Computed values

formula, symmetry, case, lab value, theory, computed band gap [eV]
ordered In0.75Sc0.25N, Pm, -, -, hybrid DFT (HSE06), 1.5
ScGe2SbTe5, P3m1, +1% biaxial strain in the (0001) plane, -, HSEsol, 0.6
Al5As3GaP3, P3m1, P = 1 GPa, -, r²SCANh, 2.1
Mg3Li2Au, P-3m1, +1.5% biaxial strain in the (10-10) plane, -, RPBE, 0.0
ordered ZnSe0.75Te0.25, Cm, +2% strain applied along the [010] axis, -, rVV10, 0.6
As2Ga3P, P3m1, -, -, hybrid DFT (HSE06), 1.5
ordered CuGa0.5Al0.5Te2, I-4, -, "CuGa0.5Al0.5Te2 (alloy, I-42d): band gap = 1.42 eV (nanostructure)", DFT (PBEsol), 0.7
AgBr2Rb, P-3m1, -, -, DFT-LDA, 1.8
AgAlAu2Li4, R-3m, -, -, DFT (r2SCAN), 0.0
CoNi2Si6, Immm, -, -, DFT (PBEsol), 0.0
SrAl2TiO6, R32, -, -, LAK, 2.0
ordered Mg0.5Zn0.5GeO3, R3, P = 6 GPa, -, rSCAN, 3.9
ordered Hg0.25Mg0.75S, P3m1, -, -, GW (G₀W₀@PBEsol), 2.0
NbO6Zr2, P-3m1, (0001) in-plane biaxial strain of +2.4%, -, DFT (r2SCAN), 0.0
WMoS2Se2, P-6m2, -2% uniaxial strain along [1-100], "WMoS2Se2 (alloy, P63/mmc): optical gap = 1.74 eV (nanostructure, UV-Vis absorbance)", DFT-LDA, 0.8
Hf3N8Pb3, Imm2, using the Zr3Hf3N8 cell parameters, -, DFT (PBE), 0.3
Ga2S3, R-3c, using the In2S3 cell parameters, unstrained Ga2S3 (Cc): band gap = 3.2 eV, HSEsol, 0.0
AuCu5Sn6, C2/m, +1% uniaxial strain along [100], -, DFT (PBEsol), 0.0
Al2LuO6Y, P-3m1, -, -, HSE06@PBE, 5.3
CCeMo2Si2, P4/mmm, (110) in-plane biaxial strain of +1.5%, "unstrained CCeMo2Si2 (P4/mmm): band gap = 0 eV (a metal, no gap)", DFT (r2SCAN), 0.0
BiCl3, Pm-3m, (001) in-plane biaxial strain of -2%, -, DFT (PBE), 1.0
PbTe3Zr, P63/mmc, -, -, DFT (r2SCAN), 0.0
BiSbSe3, -, "sheet, uniaxially strained by +1% along a shortest lattice vector", -, r²SCAN+D3(BJ), 0.9
ordered K0.5Na0.5LiSe, P4mm, (001) in-plane biaxial strain of +1%, -, PBE0@PBE, 3.7